revPBE predicts that tetragonal aluminum antimonate (AlSbO₄) (space group P4̄2₁m, no. 113) has a theoretical VBM–CBM gap of 2.43 eV. HSE03 gives hexagonal ZrSiC₂ (space group P6₃mc, no. 186) a theoretical VBM–CBM gap of 1.15 eV. r2SCAN gives orthorhombic AlPSe₄ (space group I222, no. 23) a harmonic average of the effective mass of holes over crystal directions of 1.343 m_e. PBE gives monoclinic hafnium oxide a cell length a of 5.164 Å, a lattice constant b of 5.208 Å, a lattice constant c of 5.346 Å, a crystal density of 9.863 g/cc, an average nearest-neighbour interatomic distance of 2.089 Å and a lattice parameter β (conventional cell) of 99.65 degrees. Experimentally, it has a = 5.117, b = 5.175, c = 5.291 Å (on the paper's own axes) and a density of 10.108 g/cm³ (monoclinic, baddeleyite type, 298 K, X-ray density). PBE predicts that trigonal TiRuHfN₃ (space group P3m1, no. 156) has a crystal density of 9.843 g/cc, an average nearest-neighbour interatomic distance of 2.161 Å, a cell length a of 3.202 Å, a lattice constant c of 7.021 Å and an average nearest-neighbor distance at the 6-coordinate Ru site of 2.141 Å. PET-OMat-S (machine-learned potential) gives monoclinic Al₄In₂NP₅ (space group Cm, no. 8) (uniaxial strain ∥ [100]: -0.75%) a strain energy E_s of 0.439 meV/atom and an applied uniaxial stress (σ > 0 for tension) of -0.879 GPa. RPBE gives orthorhombic PtFeMn (space group Fmm2, no. 42) an average DOS within approximately ±0.4 eV of the Fermi level of 1.154 states/eV per atom and a largest local spin magnetic moment μ_spin of 2.690 μB. HSE06@PBE gives triclinic H₂ZnSO₅ (space group P1̄, no. 2) (-3.6% isotropic strain within the (100) plane) a theoretical VBM–CBM gap of 6.84 eV. vdW-DF2 gives rhombohedral V₂Se₂Te (space group R3m, no. 160) a theoretical VBM–CBM gap of 0.00 eV. MACE-MPA-0 (machine-learned potential) predicts that tetragonal strontium hafnate (space group I4/mcm, no. 140) has an enthalpy of formation of -3.55 eV/atom. Experiment gives SrHfO3 (Pnma) a formation enthalpy of -1784 kJ/mol (298 K, Kubaschewski's thermochemical tables). PBE gives orthorhombic Mo₃W₂Nb (space group Cmm2, no. 35) (+3% isotropic strain within the (010) plane) an average volume per atom of 16.8 Å^3/atom. PET-OMat-S (machine-learned potential) predicts that cubic platinum silicide (PtSi) (space group Pm3̄m, no. 221) has an average volume per atom of 14.5 Å^3/atom. As measured, PtSi (Pnma) has a volume of 14.79 Å³/atom (diffraction).